First-principles data

Compound & Space group & Theory & Atomic volume [Å^3/atom] & experiment \\
\hline
Ta3WMo2 & P4/mmm & MACE-MPA-0 (machine-learned potential) & 17.0 & - \\
TiIrZnAl & #216 & r²SCAN & 14.3 & - \\
LiNbO3-type ZnPbO$_{3}$ & #161 & HSE06 & 12.2 & - \\
Hf$_{2}$CuRh & #123 & PET-OMat-S (machine-learned potential) & 17.2 & - \\
In$_{4}$BiSb$_{2}$Se & #121 & HSE06 & 35.9 & - \\
B2 VRu & Pm-3m & LDA & 12.8 & volume = 13.37 Å³/atom (diffraction) \\
PdAuSn$_{4}$ & #123 & LDA & 22.9 & - \\
K$_{3}$OBr & #221 & PET-OMAD-S+D3(BJ) (machine-learned potential) & 25.9 & - \\